At the DFT-r2SCAN level, NaNbSe3 (R3c, #161) shows a cell volume per atom of 25.0 A^3/atom. According to DFT-PBEsol, ordered Hf0.25Zr0.75S2 (Pmmm, #47) has a near-Fermi-level density of states (DOS, window half-width ≈ 0.4 eV) of 0.251 states/eV per atom. According to PET-MAD-S 1.6 (machine-learned potential), Li3Ag (Fm-3m) has a formation energy of -0.12 eV per atom. At the MS2 level, a 2D sheet of TiPbSe2Te2 (remark: doubtful: it includes the strain energy of another functional's geometry) shows a formation energy of -0.47 eV per atom. At the PBE+U level, Gd3MnFeC6 (P63/m, #176) shows a maximum spin magnetic moment on a single atom of 6.900 μ_B. At the DFT-PBEsol level, BaZn2PAs (P3m1, #156) shows a formation energy of -0.65 eV per atom. According to DFT-PBE, LaScIr4 (F-43m) (remark: doubtful: it includes the strain energy of another functional's geometry) has a formation energy of -0.64 eV per atom. According to PBE+D3, MgZn2O3 (Imm2) has a calculated band-gap energy of 1.51 eV. As measured, MgZn2O3 (alloy, P63mc) has a band gap of 3.99 eV (film, optical transmission). According to DFT-PBEsol, Pb2ZrNbO6 (P4mm) has a formation energy of -2.31 eV per atom. According to PBE+D3(BJ), Mo2S2SeTe (P3m1, #156) has a calculated band-gap energy of 0.33 eV. According to DFT-PBEsol, Hf2SnGeO8 (Immm, #71) (+1.2% axial strain in the [100] direction) has a wavenumber of the lowest-lying optical phonon at the Brillouin zone centre (negative if imaginary) of 42.15 1/cm, an average high-frequency dielectric constant of 4.644 and a polarization-averaged long-wavelength refractive index of 2.155. According to DFT-PBE, InGaZnO4 (R3m) (-1.6% biaxial strain in the (0001) plane) has a lattice parameter a of 3.302 Å, a lattice parameter c of 26.50 Å, a density of 6.249 g/cm3, a mean nearest-neighbour distance of 2.001 Å, a minimum first-shell coordination distance d_min of Zn of 1.991 Å and a maximum distance from Zn to its first-shell neighbors of 2.005 Å. In the lab, InGaZnO4 (R-3m) shows a density of 6.1 g/cm³ (single crystal, epitaxial film, X-ray reflectivity). According to DFT-PBEsol, HfSiC2 (R3m) (remark: doubtful) has an electron effective mass of 0.43 m0. At the HSE06@PBE level, a 2D sheet of ordered Sn0.5Ge0.5S shows a conduction band minimum below the vacuum level of 3.61 eV. According to DFT-PBE, Pd6GeBi (R-3m) (+3% biaxial strain in the (0001) plane) has a cell volume per atom of 17.2 A^3/atom. At the rVV10 level, Ga2B2N3As (Pmm2, #25) (4 GPa) shows a hole effective mass (harmonic mean over directions) of 1.118 m0.